DFT-r2SCAN run on monoclinic Nb2Mo4IrPt in Pm, no. 6 finished: formation energy from the elements = -0.2 eV per atom
DFT-r2SCAN run on cubic LuH2 in Fm-3m, no. 225, in the LaH2 lattice finished: bulk modulus = 9 GPa
r²SCANh run on rhombohedral Be3ZnS3Se in R3m, no. 160 finished: calculated band gap = 2.5 eV
GW (G₀W₀@PBE) run on tetragonal HfTiO4 in I-4m2, no. 119, +2.4% (001) biaxial strain finished: calculated band gap = 3.8 eV; vs experimental value: HfTiO4 (orthorhombic, Pbcn): optical gap 3.42 eV (nanostructure, nanocrystalline sputtered film, allowed indirect transition, optical transmission)
DFT (LDA) run on β-NiMn finished: average volume per atom = 11 A^3/atom; vs experimental value: volume 13.23 Å³/atom (diffraction)
MACE-MPA-0 (machine-learned potential) run on tetragonal GeZrO3 in P4mm, no. 99 finished: formation energy from the elements = -2.4 eV per atom
DFT-PBEsol run on monoclinic GeSiO4 in C2, no. 5, P = 4 GPa (remark: doubtful) finished: reciprocal of the direction-averaged inverse hole effective mass = 3.155 m_e
DFT-HSE06 run on rock-salt GeTe finished: calculated band gap = 0.3 eV; vs experimental value: GeTe (amorphous): optical gap 0.7 eV (298 K, Tauc extrapolation, optical absorption)
PET-MAD-S 1.6 (machine-learned potential) run on IrSi in P213 finished: average volume per atom = 13 A^3/atom; vs experimental value: IrSi (Pnma): volume 13.99 Å³/atom (diffraction)
CHGNet 0.3.0+D3(BJ) (machine-learned potential) run on hexagonal MoSSe in P-6m2, no. 187, uniaxially strained by -2.4% along [1-100], zero transverse strain (remark: without LO-TO splitting) finished: highest phonon wavenumber at q = 0 (without LO–TO splitting) = 414 cm^-1; vs experimental value: MoSSe (Janus 2H-type monolayer, P3m1): highest zone-centre phonon 444 cm⁻¹ (monolayer, 10 K, Raman)
MACE-MPA-0 (machine-learned potential) run on cubic V6FeGe in Pm-3, no. 200 finished: average volume per atom = 13 A^3/atom
DFT-r2SCAN run on tetragonal Ti in I4/mmm, no. 139 (remark: doubtful: it includes the strain energy of another functional's geometry) finished: ΔE (vs. P6/mmm phase) = 149.2 meV atom⁻¹
DFT-PBEsol run on TiNbCu2 in P4mm, on the lattice of TiMoCu2 finished: average DOS within approximately ±0.2 eV of the Fermi level = 0.629 states/eV per atom, avg. Fermi velocity vF = 3.197 10⁵ m/s
DFT-r2SCAN run on PbCdS2 in I4/mcm, at 3 GPa finished: lattice constant a = 7.158 Å, unit cell dimension c = 6.782 Å, density = 7.335 g/cm^3, nearest-neighbor distance averaged over all atoms = 2.702 Å, minimum distance from S to its nearest neighbors = 2.567 Å, longest S bond length in the first coordination shell = 2.567 Å
SevenNet-0 (machine-learned potential) run on monoclinic In2Ga2SiO8 in C2/m, no. 12 finished: average volume per atom = 12 A^3/atom
HSE06@PBE run on trigonal W4Se3Te5 in P3m1, no. 156 finished: calculated band gap = 1.0 eV
DFT-PBEsol run on rhombohedral Cd2InGa3O8 in R-3m, no. 166, +1.2% (0001) biaxial strain finished: calculated band gap = 1.3 eV
DFT-PBE run on rhombohedral ScBiAl2O6 in R3, no. 146, +1% (0001) biaxial strain finished: lattice constant a = 5.325 Å, unit cell dimension c = 13.29 Å, density = 6.164 g/cm^3, nearest-neighbor distance averaged over all atoms = 1.983 Å, minimum distance from O to its nearest neighbors = 1.897 Å, longest O bond length in the first coordination shell = 2.359 Å
r²SCAN+D3(BJ)-ATM run on orthorhombic InGa3Sb3As in Amm2, no. 38 finished: average volume per atom = 29 A^3/atom
DFT (LDA) run on orthorhombic AlBP2 in Pmm2, no. 25 finished: calculated minimum direct energy gap = 0.761 eV
DFT-PBE run on cubic AlN in F-43m, no. 216 finished: average volume per atom = 11 A^3/atom; vs experimental value: AlN (P63mc): volume 10.43 Å³/atom (diffraction)
optB88-vdW run on NbSbBr in R3m (remark: without LO-TO splitting) finished: highest phonon wavenumber at q = 0 (without LO–TO splitting) = 237 cm^-1
DFT (LDA) run on hexagonal AgLi2CuS2 in P-6m2, no. 187, P = 8 GPa finished: average volume per atom = 13 A^3/atom
PBEsol+D3 run on BiSbTe3, 2D sheet, in-plane strain: +2.4%, biaxial finished: EA = 4.7 eV
PET-OMat-S (machine-learned potential) run on orthorhombic CuInAsCl in I212121, no. 24, (100)-plane biaxial strain: +2%, cell clamped out of plane finished: strain energy = 4.426 meV atom⁻¹, average in-plane stress (σxx + σyy)/2 (tensile > 0) = 1.299 GPa
LAK run on LiNbO3 in C2/m, +1.6% uniaxial strain along [010] finished: reciprocal of the direction-averaged inverse hole effective mass = 1.473 m_e
SevenNet-l3i5 (machine-learned potential) run on tetragonal MgSc2O4 in I4/mmm, no. 139 (remark: without LO-TO splitting) finished: highest phonon wavenumber at q = 0 (without LO–TO splitting) = 871 cm^-1
DFT-PBE run on monoclinic HfTi3O8 in P2/m, no. 10, -1.2% (001) biaxial strain finished: average volume per atom = 11 A^3/atom
MACE-MPA-0 (machine-learned potential) run on trigonal FePtSe2 in P-3m1, no. 164 finished: formation energy from the elements = 0.0 eV per atom
vdW-DF run on trigonal CdZn3S3Se in P3m1, no. 156 finished: second-order elastic constant C13 = 28.58 GPa, second-order elastic constant C33 = 97.50 GPa, second-order elastic constant C44 = 19.93 GPa, Poisson's ratio (Hill) = 0.295, polycrystalline longitudinal elastic wave velocity vl = 4.343 km s⁻¹, S-wave velocity of the polycrystalline material = 2.342 km s⁻¹
HSE06@PBE run on hexagonal GeSi2C3 in P63mc, no. 186, in the SnSi2C3 lattice finished: calculated band gap = 2.6 eV
DFT-r2SCAN run on tetragonal MgZnO2 in P4/mmm, no. 123 finished: average volume per atom = 10 A^3/atom